Simulation summary

formula  symmetry  case  observed  functional  remark  cell volume per atom [Å³ per atom]
WCrO4  Cmmm  -  -  MACE-MPA-0 (machine-learned potential)  doubtful: it relaxed to a cell whose proportions differ from the given one's by over 8%  11
SrPbZrSnO6  Pm, #6  -  -  DFT (PBE)  -  14
Fe3NiO4  Pmmm, #47  +1% biaxial strain in the (001) plane  -  DFT (PBEsol)  -  10
InGaNAs  R3m, #160  +2% biaxial strain in the (11-20) plane  -  DFT-LDA  -  19
CsNiCl3  P63/mmc  -  volume 25.93 Å³/atom (100 K, diffraction)  PET-OMat-S (machine-learned potential)  -  28
Pd2NiGe2Si  P-4m2, #115  -1.2% biaxial strain in the (001) plane  -  DFT (PBEsol)  -  14
diamond cubic Si  Fd-3m  -  volume 20.02 Å³/atom (diffraction)  vdW-DF2  -  22
ordered Sn0.5Si0.5Se2  Fmm2, #42  -  -  MACE-MPA-0 (machine-learned potential)  -  34
CuTe  F-43m, #216  -  CuTe (Pmmn): volume 22.45 Å³/atom (diffraction)  DFT (PBEsol)  -  24
Ba3HfTi2O9  P4mm, #99  -1% uniaxial strain along [001]  -  DFT (PBE)  -  14
ZrTi2Si2Ge  Cmmm, #65  +0.75% uniaxial strain along [100]  -  rev-vdW-DF2  -  16
CaCuF3  P2/m, #10  -  -  PET-MAD-S 1.6 (machine-learned potential)  -  17